{"compound": "FePt2Ni9", "space_group": "P4/mmm", "system": "-1% uniaxial strain along [001]", "method": "DFT (PBEsol)", "electronic density of states near the Fermi level (within about 0.4 eV) [states/eV per atom]": 1.295, "spin polarisation of the electronic states near the Fermi level [%]": -54.98, "largest atomic spin magnetic moment [μ_B]": 2.846}
{"compound": "RuCoNiPdSi8", "space_group": "R3m", "method": "DFT (PBE)", "electronic density of states near the Fermi level (within about 0.4 eV) [states/eV per atom]": 0.297}
{"compound": "orthorhombic VMo2WS8", "space_group": "Imm2, no. 44", "system": "under +0.75% shear between [001] and [010]", "method": "PBE+D3(BJ)", "electronic density of states near the Fermi level (within about 0.4 eV) [states/eV per atom]": 0.235, "elastic strain energy [meV per atom]": 0.056, "shear stress τ [GPa]": 0.138}
{"compound": "tetragonal Cu2MgO3", "space_group": "P4mm, no. 99", "method": "rev-vdW-DF2", "remark": "doubtful", "electronic density of states near the Fermi level (within about 0.4 eV) [states/eV per atom]": 0.310}
{"compound": "monoclinic MoTiTe4", "space_group": "C2/m, no. 12", "method": "rev-vdW-DF2", "electronic density of states near the Fermi level (within about 0.4 eV) [states/eV per atom]": 0.735}
{"compound": "TaNb5N6", "space_group": "P-62m", "system": "+1.6% biaxial strain in the (0001) plane", "method": "DFT (PBEsol)", "electronic density of states near the Fermi level (within about 0.4 eV) [states/eV per atom]": 0.226, "elastic strain energy [meV per atom]": 11.55, "mean in-plane normal stress in the tension-positive convention [GPa]": 11.17}
{"compound": "ZrAs2", "space_group": "Pnma", "system": "+4.5% biaxial strain in the (100) plane", "method": "DFT (PBEsol)", "electronic density of states near the Fermi level (within about 0.4 eV) [states/eV per atom]": 0.243}
{"compound": "Sn5SbAs6", "space_group": "Cm", "system": "+1% biaxial strain in the (100) plane, other dimensions held", "method": "PBE+D3(BJ)", "electronic density of states near the Fermi level (within about 0.4 eV) [states/eV per atom]": 0.397}
{"compound": "monoclinic ordered NbWS3.5Se0.5", "space_group": "Pm, no. 6", "system": "-3.6% uniaxial deformation along [100], cell otherwise fixed", "method": "GFN1-xTB (tight binding)", "remark": "doubtful: this method may have relaxed the cell to another structure than the given one", "electronic density of states near the Fermi level (within about 0.4 eV) [states/eV per atom]": 0.517, "elastic strain energy [meV per atom]": 10.17, "uniaxial stress (+ tensile, − compressive) [GPa]": -5.874}
{"compound": "Na2IrO3", "space_group": "C2/m", "method": "DFT (PBE)", "electronic density of states near the Fermi level (within about 0.4 eV) [states/eV per atom]": 0.471, "spin polarisation of the electronic states near the Fermi level [%]": -42.54, "largest atomic spin magnetic moment [μ_B]": 0.609, "measured": "ordered moment 0.22 μB (single crystal, for Ir, single-crystal neutron diffraction)"}
{"compound": "monoclinic Nb3CN2", "space_group": "C2/m, no. 12", "method": "rSCAN", "electronic density of states near the Fermi level (within about 0.4 eV) [states/eV per atom]": 0.443}
{"compound": "monoclinic ordered PtS0.5Se1.5", "space_group": "C2/m, no. 12", "method": "r²SCAN+rVV10", "electronic density of states near the Fermi level (within about 0.4 eV) [states/eV per atom]": 0.177}
{"compound": "Ag9InSnBi", "space_group": "Amm2", "system": "+1.5% uniaxial strain along [100], other dimensions held", "method": "DFT (PBEsol)", "electronic density of states near the Fermi level (within about 0.4 eV) [states/eV per atom]": 0.291, "elastic strain energy [meV per atom]": 1.384, "uniaxial stress (+ tensile, − compressive) [GPa]": 1.740}
{"compound": "bismuth-II", "method": "DFT (PBEsol)", "electronic density of states near the Fermi level (within about 0.4 eV) [states/eV per atom]": 0.538}
{"compound": "tetragonal GaAuTe2", "space_group": "I4/mcm, no. 140", "method": "DFT (PBEsol)", "electronic density of states near the Fermi level (within about 0.4 eV) [states/eV per atom]": 0.526}
{"compound": "Co5Pd3Si2Ge2", "space_group": "Pmm2", "method": "DFT (LDA)", "electronic density of states near the Fermi level (within about 0.4 eV) [states/eV per atom]": 0.831, "spin polarisation of the electronic states near the Fermi level [%]": -13.44, "largest atomic spin magnetic moment [μ_B]": 0.444}